Computed values

HSE06 predicts that In5P3As2 [C2] has a calculated widest gap near the Fermi level of 1.079 eV and a calculated gap between filled and empty levels of 1.079 eV. Measurements on In5P3As2 (alloy, F-43m) find a band gap of 0.93 eV (film, 4 K, photoluminescence).
HSE06 predicts that Br1 I1 N2 Sr4 [R-3m, rhombohedral] has a calculated widest gap near the Fermi level of 2.832 eV and a calculated gap between filled and empty levels of 2.832 eV.
r2SCAN gives the neutral selenium vacancy in Cs1 Ga1 Se2 [C2/c, monoclinic] (32 atoms/cell) a calculated widest gap near the Fermi level of 2.257 eV and a calculated gap between filled and empty levels of 2.257 eV.
PBE0 gives copper substituting for zinc (site 2 of 2) in O8 Ta2 Zn3 [C2/c, monoclinic] (sublattice concentration 1/6) (remark: doubtful) a calculated widest gap near the Fermi level of 4.185 eV. Experimentally, undoped O8 Ta2 Zn3 (C2/c) has a band gap of 4.5 eV (powder, UV-Vis diffuse reflectance).
r2SCAN0 predicts that O8 Si1 Ti2 Zr1 [Cmmm, orthorhombic] has a calculated widest gap near the Fermi level of 4.500 eV and a calculated gap between filled and empty levels of 4.500 eV.
GW (G0W0 from r2SCAN) gives Cu1 Ga1 Mg2 S4 [I-42m, tetragonal] a calculated widest gap near the Fermi level of 2.701 eV and a calculated gap between filled and empty levels of 2.701 eV.
HISS predicts that a neutral Sn interstitial in SnZnO2 [P-1] (32-atom cell) has a calculated widest gap near the Fermi level of 0.881 eV and a calculated gap between filled and empty levels of 0.881 eV.
HSE06 gives Pb substituting for Sc (site 3 of 3) in Sc3InAl3N7 [Cm] (1 in 9) (remark: doubtful: the cells may differ in a second way, such as a distortion that only some of them made, so their differences needn't come from the stated change) a calculated widest gap near the Fermi level of 1.332 eV and a calculated gap between filled and empty levels of 0.820 eV.